Computed values

Calculations on Fe2Al2Si (P-3m1) with DFT (r2SCAN) yield an average DOS within approximately ±0.2 eV of the Fermi level of 0.777 states/eV per atom, a GH of 81.26 GPa, an E_Hill of 210.8 GPa, a single-crystal elastic constant C11 of 293.9 GPa, a single-crystal elastic constant C12 of 157.6 GPa and a single-crystal elastic constant C13 of 81.93 GPa.

With DFT (r2SCAN), we obtain for Zr3Ta3In2 (I4mm) an average DOS within approximately ±0.2 eV of the Fermi level of 0.744 states/eV per atom, a GH of 54.79 GPa, an E_Hill of 143.4 GPa, a single-crystal elastic constant C11 of 227.0 GPa, a single-crystal elastic constant C12 of 69.58 GPa and a single-crystal elastic constant C13 of 98.91 GPa.

With DFT (r2SCAN), we obtain for Sn2HgSeTe2 (I4/mmm) an average DOS within approximately ±0.2 eV of the Fermi level of 0.222 states/eV per atom.

With DFT (r2SCAN), we obtain for TiAl3-type TaPd3 (P = 5 GPa) an average DOS within approximately ±0.2 eV of the Fermi level of 0.333 states/eV per atom and a ⟨vF⟩ of 5.640 10⁵ m/s.

Calculations on VPt2S6 (P-3m1) (P = 8 GPa) with r2SCAN+rVV10 yield an average DOS within approximately ±0.2 eV of the Fermi level of 0.291 states/eV per atom, a spin polarization ratio near the Fermi energy of 64.61 % and a maximum spin magnetic moment on a single atom of 1.440 μB.

Calculations on Ti2Ta2Nb2C3 (C2/m) (ε_biax = -0.75% in the (001) plane) with DFT (r2SCAN) yield an average DOS within approximately ±0.2 eV of the Fermi level of 0.412 states/eV per atom, an energy relative to the unstrained structure of 1.970 meV per atom and a mean in-plane normal stress in the tension-positive convention of -3.074 GPa.

Calculations on NbPt3 (Pm-3m) (under uniaxial strain of +1.5% in the [001] direction, other dimensions fixed) with DFT-LDA yield an average DOS within approximately ±0.2 eV of the Fermi level of 1.395 states/eV per atom and a ⟨vF⟩ of 2.451 10⁵ m/s.

With rev-vdW-DF2, we obtain for PtIrGeSi (Pm) (ε_biax = -0.75% in the (010) plane) an average DOS within approximately ±0.2 eV of the Fermi level of 0.155 states/eV per atom, an energy relative to the unstrained structure of 1.640 meV per atom and a mean in-plane normal stress in the tension-positive convention of -2.303 GPa.

With hybrid DFT (HSE06), we obtain for Pd7Tl (Fm-3m) (lattice parameters set to Pd7Al values) an average DOS within approximately ±0.2 eV of the Fermi level of 0.914 states/eV per atom.

With DFT (PBEsol), we obtain for Hf3TiIr6 (Amm2) an average DOS within approximately ±0.2 eV of the Fermi level of 0.797 states/eV per atom.

With HSEsol, we obtain for NbRu5Al4 (P4/mmm) an average DOS within approximately ±0.2 eV of the Fermi level of 0.405 states/eV per atom, a GH of 131.5 GPa, an E_Hill of 334.0 GPa, a single-crystal elastic constant C11 of 434.1 GPa, a single-crystal elastic constant C12 of 156.1 GPa and a single-crystal elastic constant C13 of 144.1 GPa.

With DFT (PBEsol), we obtain for Ti6Si2BC (C2/m) (+2% biaxial strain parallel to (001), zero out-of-plane strain) an average DOS within approximately ±0.2 eV of the Fermi level of 0.688 states/eV per atom, an energy relative to the unstrained structure of 11.80 meV per atom and a mean in-plane normal stress in the tension-positive convention of 6.698 GPa.

Experimentally, Co (cubic close-packed (fcc), nanocrystalline, Fm-3m) has an ordered moment of 1.8 μB (film, 21.6 nm, for Co, 300 K, SQUID magnetometry). With hybrid DFT (HSE06), we obtain for fcc Co (uniaxially strained by -2% along [001]) an average DOS within approximately ±0.2 eV of the Fermi level of 0.431 states/eV per atom, a spin polarization ratio near the Fermi energy of -54.03 % and a maximum spin magnetic moment on a single atom of 1.976 μB.

Calculations on AgCu2Al4 (R-3m) with DFT (r2SCAN) yield an average DOS within approximately ±0.2 eV of the Fermi level of 0.266 states/eV per atom.

Calculations on MoN (P63/mmc) (-0.5% biaxial strain in the (11-20) plane) with hybrid DFT (HSE06) yield an average DOS within approximately ±0.2 eV of the Fermi level of 0.274 states/eV per atom, an energy relative to the unstrained structure of 1.306 meV per atom and a mean in-plane normal stress in the tension-positive convention of -4.315 GPa.

Calculations on PtNb2S6 (C2/m) (+2.4% biaxial strain parallel to (001), zero out-of-plane strain) with r2SCAN+D3(BJ) yield an average DOS within approximately ±0.2 eV of the Fermi level of 0.126 states/eV per atom, an energy relative to the unstrained structure of 8.213 meV per atom and a mean in-plane normal stress in the tension-positive convention of 2.862 GPa.

With optB86b-vdW, we obtain for Ti5C2N3 (Immm) (ε_biax = +3% in the (001) plane) an average DOS within approximately ±0.2 eV of the Fermi level of 0.372 states/eV per atom.

Calculations on Zr6WPd (I4/mmm) (lattice parameters set to Nb6WPd values) with r2SCAN+D3(BJ)-ATM yield an average DOS within approximately ±0.2 eV of the Fermi level of 1.117 states/eV per atom.

With DFT (r2SCAN), we obtain for Sc4ZrN5 (I4/m) (-0.5% biaxial strain in the (100) plane) an average DOS within approximately ±0.2 eV of the Fermi level of 0.141 states/eV per atom, an energy relative to the unstrained structure of 0.929 meV per atom and a mean in-plane normal stress in the tension-positive convention of -2.613 GPa.

With LAK, we obtain for Ga2AlN2Sb (Imm2) an average DOS within approximately ±0.2 eV of the Fermi level of 0.173 states/eV per atom.

Calculations on YLu2Cu3 (P4/mmm) with mBEEF yield an average DOS within approximately ±0.2 eV of the Fermi level of 0.488 states/eV per atom.

With optB88-vdW, we obtain for Cs2RbRhO6 (Fm-3m) (remark: doubtful: the average over energy may be far from the value at the Fermi level itself, and can even change the other way) an average DOS within approximately ±0.2 eV of the Fermi level of 1.462 states/eV per atom.

Calculations on Co2Cu7 (P-31m) with r2SCAN+rVV10 yield an average DOS within approximately ±0.2 eV of the Fermi level of 0.427 states/eV per atom, a spin polarization ratio near the Fermi energy of -29.81 % and a maximum spin magnetic moment on a single atom of 1.847 μB.

With DFT (r2SCAN), we obtain for TaW5Ti (Fmm2) an average DOS within approximately ±0.2 eV of the Fermi level of 0.592 states/eV per atom.